formula; symmetry; theory; result; measured
cubic DyGa3; Pm-3m; r2SCAN, at 300 K with vibrations; phonon-corrected volume V at room temperature from the r2SCAN meta-GGA 19.25 A^3/atom; volume 19.48 Å³/atom (diffraction)
monoclinic W2TcAsSe5; Cm; optB86b-vdW; ΔEf -0.44 eV per atom; -
KTaTe2; P-6m2; derived from a calculation of effective masses (r2SCAN on HSE06+D3's structure, without spin-orbit coupling); r2SCAN contrast between electron and hole directions 20.0; -
triclinic CsSb(CO3)F2; P1; PBE0; calculated band-gap energy 6.28 eV; -
rhombohedral LaYAl2O6; R32; HSE06 hybrid DFT; calculated direct gap Eg^dir 6.19 eV; -
double perovskite Ba2CdWO6; Fm-3m; a calculation of effective masses (r2SCAN on HSE06's structure, without spin-orbit coupling); "mh* along the lightest direction 0.84 m_e; hole effective mass in the heaviest direction 0.84 m_e; separation ΔE between the top valence band and the next lower band at the hole band edge 0.39 eV; minimum CB to CB+1 separation ΔE_min around the CBM 0.61 eV; closest approach in energy of the top valence band to the next lower band around the VBM 0.00 eV"; -
LaAuSb2; P4/nmm; phonons alone in r2SCAN, at 300 K; electronic mean free path ℓ at room temperature calculated with r²SCAN 6.9 nm; -
CoRuAl2; Fm-3m; isotropic Eliashberg theory in PBEsol; superconducting transition temperature from isotropic Eliashberg theory 0.0 K; -
SnGeF4; C2; optB86b-vdW; net spin moment 0.00 μB/atom; -
tetragonal Ni5Al4Sn; P4/mmm; DFT (PBEsol); ΔEf -0.53 eV per atom; -
tetragonal Cs3Ta(O2)4; I-42m; HSE06 hybrid DFT; calculated band-gap energy 5.44 eV; -
PrPdIn5; P4/mmm; a learned potential, quasi-harmonic to first order, on a structure that the potential relaxed and DFT didn't; linear thermal expansion coefficient αc at room temperature calculated with a machine learning interatomic potential 17.4 ppm/K; -
rhombohedral KAcS2; R-3m; r2SCAN meta-GGA; "density 4.39 g cm⁻³; E_hull (compound itself excluded from the hull) -98 meV/atom; cohesive energy (E_coh) 4.76 eV per atom"; -
monoclinic TaO(PO4); P2_1/c; r2SCAN meta-GGA; net spin moment 0.00 μB/atom; -
orthorhombic LaPS4; Pnnm; HSE06, on the structure from r2SCAN+rVV10; ε∞ (HSE06) 5.03; -
monoclinic DyTaO4; P2/c; r2SCAN meta-GGA; "rigidity modulus 79 GPa; Young modulus 204 GPa"; DyTaO4 (phase not stated): Young's modulus 135.45 GPa